{"compound": "C4 Nb1 Zr4", "space_group": "I4/m", "method": "vdW-DF-C09", "calculated band gap [eV]": 0.00}
{"compound": "Ni3Pt4Cu", "space_group": "P4/mmm", "system": "+3% uniaxial strain along [001]", "method": "PET-OMat-S (machine-learned potential)", "energy relative to the unstrained cell [meV/atom]": 4.950, "uniaxial stress, positive in tension [GPa]": 3.990}
{"compound": "Hf1 In1 Zr2", "space_group": "P4/mmm", "method": "SCAN", "density of states within about 0.2 eV of the Fermi level [states/eV per atom]": 0.771}
{"compound": "Mn2 Mo3", "space_group": "P4/mmm", "method": "SevenNet-l3i5 (machine-learned potential)", "elastic constant C44 [GPa]": 108.2, "Poisson's ratio (Hill average)": 0.325, "longitudinal speed of sound in a polycrystal [km/s]": 5.576, "transverse speed of sound in a polycrystal [km/s]": 2.841, "elastic Debye temperature [K]": 394.6}
{"compound": "Li1 O3 Ta1", "space_group": "Fd3̄m", "method": "DFT-PBEsol", "electron effective mass [m_e]": 0.67}
{"compound": "Hg2 S3 Se1 Zn2", "space_group": "R3m", "method": "DFT (r2SCAN)", "hole mass (harmonic mean over directions) [m_e]": 0.216}
{"compound": "C2 Ge1 Se1 Ti4", "space_group": "P6̄m2", "method": "PET-MAD-S 1.6 (machine-learned potential)", "volume [Å³/atom]": 13.4}
{"compound": "C49 TiSi₂", "space_group": "Cmcm", "experimental value": "TiSi2 (Fddd): volume 14.14 Å³/atom (diffraction)", "method": "DFT (r2SCAN)", "volume [Å³/atom]": 14.2}
{"compound": "In1 Sb1", "space_group": "P6₃/mmc", "method": "DFT-PBEsol", "density of states within about 0.2 eV of the Fermi level [states/eV per atom]": 0.541, "mean Fermi velocity [10⁵ m/s]": 8.023}
{"compound": "La2Pt8NiPd", "space_group": "P6/mmm", "method": "DFT (r2SCAN)", "formation energy [eV/atom]": -0.79}
{"compound": "Cr1 H6 Mg1", "space_group": "R3̄", "method": "DFT (r2SCAN)", "remark": "doubtful: it includes the strain energy of another functional's geometry", "formation energy [eV/atom]": 0.25}
{"compound": "Pt1 W3", "space_group": "Pm3̄n", "method": "DFT (r2SCAN)", "density [g/cm³]": 19.76, "mean distance to the nearest neighbour [Å]": 2.577, "lattice constant a [Å]": 5.007, "mean distance from the W site to its 14 nearest neighbours [Å]": 2.909}
{"compound": "Ni1 Ru1 Si1", "space_group": "P4/nmm", "method": "DFT (r2SCAN)", "remark": "doubtful: the cell is unstable against strain in DFT", "elastic constant C44 [GPa]": 112.7, "Poisson's ratio (Hill average)": 0.340}
{"compound": "MgSnZn2O4", "space_group": "Pmm2", "method": "WC", "remark": "doubtful", "hole mass (harmonic mean over directions) [m_e]": 0.778}
{"compound": "V6MoRu", "space_group": "P4/mmm", "method": "SevenNet-0 (machine-learned potential)", "elastic constant C44 [GPa]": 18.42, "Poisson's ratio (Hill average)": 0.451}
{"compound": "NiSe2", "space_group": "P63/mmc", "method": "rVV10", "density of states within about 0.2 eV of the Fermi level [states/eV per atom]": 0.625, "energy relative to the pyrite structure [meV/atom]": 120.1}